Simulation summary

[DFT-r2SCAN] CuAu5 (Cmmm): average volume per atom = 16.6 Å3/atom
[PBEsol+DMFT] Y₃Ni₂Au (P4/mmm, no. 123): theoretical E_gap = 0.00 eV
[DFT-PBEsol] Ba₂MgSb₂ (Cmc2₁, no. 36): hole effective mass (harmonic mean over directions) = 0.327 m₀, modulus of rigidity (Hill average) = 17.79 GPa, aggregate Young's modulus Y (VRH) = 44.99 GPa, Voigt-Reuss-Hill Poisson ratio ν_VRH = 0.264, polycrystalline longitudinal elastic wave velocity vl = 3.384 km s⁻¹
[r²SCAN+rVV10] AlSiS (R3̄m, no. 166), under biaxial strain of -0.75% in the (0001) plane: strain energy per atom = 1.282 meV/atom, mean biaxial stress (tension positive) = -1.261 GPa
[TM] LaHfTaO₆ (P4₂nm, no. 102): hole effective mass (harmonic mean over directions) = 4.004 m₀
[DFT-r2SCAN] beta-TaNO (P2₁/c, no. 14): static dielectric constant ε0 = 25.2
[MS2] NbOsSb (F4̄3m, no. 216): average volume per atom = 19.4 Å3/atom
[PET-MAD-S 1.6+D3(BJ) (machine-learned potential)] HHgCl₃ (P1̄, no. 2) (remark: without LO-TO splitting): top zone-centre optical mode = 2681 1/cm
[DFT-r2SCAN] LaCu₅F₈ (I4̄m2, no. 119): formation energy from the elements = -2.02 eV/atom
[DFT-r2SCAN] AlSb (P42/mnm), -1% uniaxial strain along [110]: lowest zone-center optical phonon frequency (negative if imaginary) = 19.32 1/cm, average lattice thermal conductivity at 300 K = 19.00 W/mK, phonon thermal conductivity κph in the plane normal to c at 300 K = 16.35 W/mK, lattice thermal conductivity κL along c at 300 K = 24.30 W/mK, average κL at 300 K (isotopically pure) = 19.36 W/mK [observed: AlSb (F-43m): thermal conductivity = 60 W/(m K) (298 K, undoped); unstrained AlSb (F-43m): thermal conductivity = 0.56 W/(cm K); unstrained AlSb (zincblende, F-43m): thermal conductivity = 57 W/(m K) (298 K)]
[DFT-r2SCAN] Nb₃VNi₈ (Immm, no. 71): average volume per atom = 12.6 Å3/atom
[PET-OMAD-S (machine-learned potential)] Cd3AsBr2Cl (Pm): average volume per atom = 33.7 Å3/atom
[PBEsol+DMFT] Bi₂RuAlO₆ (R3̄, no. 148): largest paramagnetic-state d-shell local moment at long times = 0.910 μB, max. d-shell μ_inst = 1.364 μB
[DFT (LDA)] HfGaAs (P4/nmm, no. 129): DOS within ~0.2 eV of EF = 0.544 states/eV per atom
[DFT-PBEsol] ordered Cd₀.₂₅Zn₀.₇₅O (R3m, no. 160), under biaxial strain of -0.8% in the (112̄0) plane: lowest zone-center optical phonon frequency (negative if imaginary) = 38.72 1/cm
[revM11] BaY₂O₄ (Fd3̄m, no. 227), under biaxial strain of +1.5% in the (110) plane: theoretical minimum direct energy gap = 10.25 eV
[vdW-DF3-opt1] YZnGa3 (I4mm): formation energy from the elements = -0.43 eV/atom
[AM05] NaLuS₂ (R3̄m, no. 166), under biaxial strain of +1.5% in the (0001) plane: strain energy per atom = 3.577 meV/atom, mean biaxial stress (tension positive) = 1.786 GPa
[DFT-PBEsol] NiAl2 (Fm-3m) (remark: doubtful): DOS within ~0.4 eV of EF = 0.387 states/eV per atom
[DFT-HSE06] Ba₂GeS₂Se₂ (P2₁/m, no. 11): theoretical E_gap = 2.90 eV
[DFT-PBEsol] Ru₄RhAl₅ (P4/mmm, no. 123): electron-phonon resistivity at 300 K = 8.9 μΩ-cm
[DFT-PBEsol] Mg₂BeHgZn₂Te₄S₂ (P1, no. 1): hole effective mass (harmonic mean over directions) = 0.283 m₀, modulus of rigidity (Hill average) = 20.82 GPa, aggregate Young's modulus Y (VRH) = 54.98 GPa, maximum zone-centre vibrational frequency of the computational cell = 515.6 1/cm, ΔH_mix relative to Mg₂BeHgZn₂Te₆ (C2) and Mg₂BeHgZn₂S₆ (C2) = 10.06 meV/atom, Voigt-Reuss-Hill Poisson ratio ν_VRH = 0.320
[DFT-HSE06] KF (Fm-3m): average volume per atom = 19.4 Å3/atom [observed: volume = 19.11 Å³/atom (diffraction)]
[DFT-r2SCAN] Sr2RhGa (R3m): electron-phonon resistivity at 300 K = 21.7 μΩ-cm
[DFT-PBEsol] KNbO₃ (Amm2, no. 38), under biaxial strain of +2.4% in the (001) plane: average volume per atom = 13.3 Å3/atom [observed: unstrained KNbO3 (Amm2): volume = 12.94 Å³/atom (diffraction)]
[optB88-vdW] AuPt₂Sn (P4/mmm, no. 123) (remark: without LO-TO splitting): top zone-centre optical mode = 155 1/cm
[PET-MAD-S 1.6 (machine-learned potential)] InGaAl4N3P3 (Cm): modulus of rigidity (Hill average) = 64.35 GPa, aggregate Young's modulus Y (VRH) = 163.5 GPa, maximum zone-centre vibrational frequency of the computational cell = 697.6 1/cm, ΔH_mix relative to Ga₂Al₄N₃P₃ (Cm) and In₂Al₄N₃P₃ (Cm) = -2.679 meV/atom, Voigt-Reuss-Hill Poisson ratio ν_VRH = 0.270, hardness (Vickers, empirical estimate) = 9.718 GPa
[DFT-r2SCAN] Na2MgZrTe4 (P2/m): average of the 6 shortest interatomic distances from the Te site = 3.085 Å
[DFT-r2SCAN] Y₂Pt₃Cu (R3̄m, no. 166), keeping the Y₂Ru₃Cu lattice: phonon contribution to the basal-plane electrical resistivity at 300 K = 45.90 μΩ-cm, phonon-limited electrical resistivity ρc at 300 K = 22.71 μΩ-cm, electron-phonon interaction constant lambda = 0.482, electron mean free path at 300 K = 4.116 nm
[DFT-HSE06] ordered Sc₀.₂₅Ga₀.₂₅Al₀.₅N (Pmm2, no. 25), under biaxial strain of +2% in the (001) plane: theoretical minimum direct energy gap = 3.899 eV
[DFT (LDA)] In₆GaSbAs₆ (R3m, no. 160) (remark: doubtful: it includes the strain energy of another functional's geometry): formation energy from the elements = -0.22 eV/atom
[DFT-PBEsol] HfFe₅ (F4̄3m, no. 216), at a pressure of 7.5 GPa (remark: without LO-TO splitting): top zone-centre optical mode = 445 1/cm